{"formula": "TiPtGe₂", "sg": "Pmn2₁", "xc": "WC", "remark": "doubtful: it includes the strain energy of another functional's geometry", "ΔEf [eV atom⁻¹]": -0.54}
{"formula": "CoNiPtCu₃", "sg": "P3m1", "case": "(2,2) superlattice", "xc": "DFT-r2SCAN", "remark": "doubtful: it includes the strain energy of another functional's geometry", "ΔEf [eV atom⁻¹]": 0.03}
{"formula": "HfSn₃S₈", "sg": "Cm", "xc": "optB88-vdW", "mean atomic volume [Å³ per atom]": 23.5}
{"formula": "half-Heusler LuPtBi", "sg": "F-43m", "xc": "DFT-r2SCAN", "remark": "doubtful: it includes the strain energy of another functional's geometry", "ΔEf [eV atom⁻¹]": -1.14}
{"formula": "TiVO₄", "sg": "Cmmm", "case": "(1,1) superlattice", "xc": "PET-OMat-S (machine-learned potential)", "mean atomic volume [Å³ per atom]": 10.5}
{"formula": "FeCoNi", "sg": "I4mm", "xc": "DFT-PBEsol", "ΔEf [eV atom⁻¹]": 0.01}
{"formula": "B1 hafnium(III) nitride", "xc": "DFT-PBEsol", "remark": "doubtful", "ΔEf [eV atom⁻¹]": -1.89, "measured": "formation enthalpy = -88.24 kcal/mol (cubic)"}
{"formula": "indium sulphide", "case": "free-standing 2D crystal, parallel-stacked bilayer with S directly above non-interfacial S", "xc": "HSEsol", "calculated band gap [eV]": 1.53}
{"formula": "gallium monosulfide", "case": "free-standing 2D crystal, double layer, interlayer rotation 180°, S at the Ga top site", "xc": "optB88-vdW", "electron affinity (EA) [eV]": 4.09}
{"formula": "WN", "sg": "P63/mmc", "xc": "DFT-PBE", "DOS within ~0.4 eV of EF [states/eV per atom]": 0.342}
{"formula": "ordered Sn₀.₅Ge₀.₅Te", "sg": "R3m", "case": "(2,2) superlattice", "xc": "DFT-PBEsol", "calculated band gap [eV]": 0.27}
{"formula": "Hf₂SO", "sg": "P-6m2", "xc": "MACE-MPA-0+D3(BJ) (machine-learned potential)", "ΔEf [eV atom⁻¹]": -1.88}
{"formula": "Pb2CSn", "sg": "P63mc", "xc": "DFT (LDA)", "mean atomic volume [Å³ per atom]": 25.0}
{"formula": "LuAuSn", "sg": "P6₃mc", "xc": "optB88-vdW", "mean atomic volume [Å³ per atom]": 23.3, "measured": "LuAuSn (F-43m): volume = 23.58 Å³/atom (diffraction)"}
{"formula": "KLaSb", "sg": "Imm2", "xc": "DFT-PBE", "remark": "doubtful: it includes the strain energy of another functional's geometry", "ΔEf [eV atom⁻¹]": -0.51}
{"formula": "CoIr", "sg": "P-6m2", "case": "1 + 1 superlattice", "xc": "DFT-PBE", "remark": "not the ground state", "DOS within ~0.4 eV of EF [states/eV per atom]": 1.286, "spin polarisation near the Fermi level [%]": 5.98, "largest local spin magnetic moment μ_spin [μB]": 1.560}